At the HSEsol level, LiPb7Sn8Te16 (Cm) shows an average volume per atom of 32 Å3/atom.
According to HSE06 with spin-orbit coupling, Ag2TiTe3 (C2/m) has a calculated Eg of 0.6 eV.
At the r²SCAN level, a ZrIr2(210) slab (Fd-3m) shows an E_vac − EF of 4.3 eV.
At the r2SCANh level, double perovskite Ba2MnWO6 shows a calculated minimum vertical gap between the valence and conduction bands of 2.77 eV, a calculated fundamental gap including spin–orbit effects of 2.76 eV, a D_calc of 7.36 g/cc and an energy relative to competing phases of -60 meV per atom.
According to r²SCAN, a HgCd2S3(010) slab (Cc) has a specific surface energy of 0.4 J/m^2.
According to HSE, SnGe2O6 (C2/c) has a calculated minimum vertical gap between the valence and conduction bands of 4.32 eV and a calculated fundamental gap including spin–orbit effects of 4.22 eV.
According to r²SCAN, Sc3MoN4 (C2/m) has a bulk elastic modulus of 230 GPa.
According to r²SCAN, Li2Pd (P6/mmm) has a D_calc of 4.82 g/cc, an energy relative to competing phases of -23 meV per atom, an E_coh per atom of 2.76 eV atom⁻¹ and a DOS at the Fermi level of 0.23 per eV per atom.
At the r²SCAN level, a Mg5Zn6(131) slab (Cmmm) shows a specific surface energy of 0.8 J/m^2.
According to r²SCAN, CuPdS2 (P42/mmc) has an E_form of -0.4 eV atom⁻¹.
At the r²SCAN level, MnZn2Ga (P4/mmm) shows an average volume per atom of 14 Å3/atom.
According to GGA-PBEsol, ZrN (P63/mmc) has a magnetic moment of 0.0 Bohr magnetons per atom.
According to HSE06+D3, TiS2 (R-3m) has an average volume per atom of 20 Å3/atom. As measured, TiS2 (C2/m) has a volume of 39.12 Å³/atom (diffraction).
According to r²SCAN, an YCu2(121) slab (Imma) has an E_vac − EF of 3.4 eV.
According to r²SCAN, Zr2ZnIn3 (I41md) has an E_form of -0.4 eV atom⁻¹.
At the r²SCAN level, Al2GeS (I-42d) shows a D_calc of 3.01 g/cc, an energy relative to competing phases of 41 meV per atom and an E_coh per atom of 4.01 eV atom⁻¹.
According to r²SCAN, RbInTe2 (I4/mcm) has an average volume per atom of 37 Å3/atom.
At the GGA-PBEsol level, DyNi2P2 (I4/mmm) shows an average volume per atom of 14 Å3/atom.
At the r²SCAN level, Hf20Ag3PbSn12 (P-31m) shows an E_form of -0.4 eV atom⁻¹.
According to r²SCAN, C12A7 electride (Ca6Al7O16) has a bulk elastic modulus of 105 GPa.
According to optB86b-vdW, Li2CuAs (P63/mmc) has a magnetic moment of 0.0 Bohr magnetons per atom.
At the r²SCAN level, MgPd2Si (Cmcm) shows a D_calc of 7.21 g/cc, an energy relative to competing phases of -4 meV per atom, an E_coh per atom of 4.33 eV atom⁻¹ and a DOS at the Fermi level of 0.28 per eV per atom.
According to r²SCAN, Ce2ZrO6 (P-3m1) has a D_calc of 6.85 g/cc, an energy relative to competing phases of 46 meV per atom and an E_coh per atom of 7.09 eV atom⁻¹.
At the HSE level, LiAlTiO4 (Imma) shows a calculated minimum vertical gap between the valence and conduction bands of 4.34 eV.